When InNiTh (No. 189) is calculated with DFT-r2SCAN, the calculated density is 10.48 g cm⁻³, the formation energy ΔE_cp relative to the most competing phases is -26 meV atom⁻¹, the cohesive energy is 4.85 eV atom⁻¹ and the N(E_F) is 0.51 per eV per atom. We ran DFT-r2SCAN on AgBaSb (No. 194) and found that its atomic volume is 32 Å3/atom. In the lab, AgBaSb (P63/mmc) shows a volume of 30.99 Å³/atom (diffraction). We ran derived from G0W0 from r2SCAN on beta-gallium selenide (No. 194) (start: r²SCAN) and found that its computed G0W0 bandgap mismatch relative to a target of 2.3 eV is 0.14 eV. We ran r2SCAN+rVV10 on GaSiS (No. 166) and found that its conduction-band effective mass is 0.22 m_e. When AlInSiO₄ (No. 33) is calculated with DFT-r2SCAN, the magnetic moment per atom is 0.0 μB per atom. We ran derived from r2SCAN+U and from harmonic phonons (PBEsol) on Li4UO5 (I4/m) and found that its PBEsol harmonic phonon heat capacity per unit volume at 298 K is 3.31 MJ/(m³·K). When PbSr₃O₄ (No. 160) is calculated with DFT-r2SCAN, the largest principal effective mass of holes is 0.392 m_e and the VB1–VB2 splitting at the VBM is 2.54 eV. We ran r2SCAN, of the electrons alone on ScSeCl (No. 59) and found that its optical birefringence is 0.676 and its refractive index n is 2.347.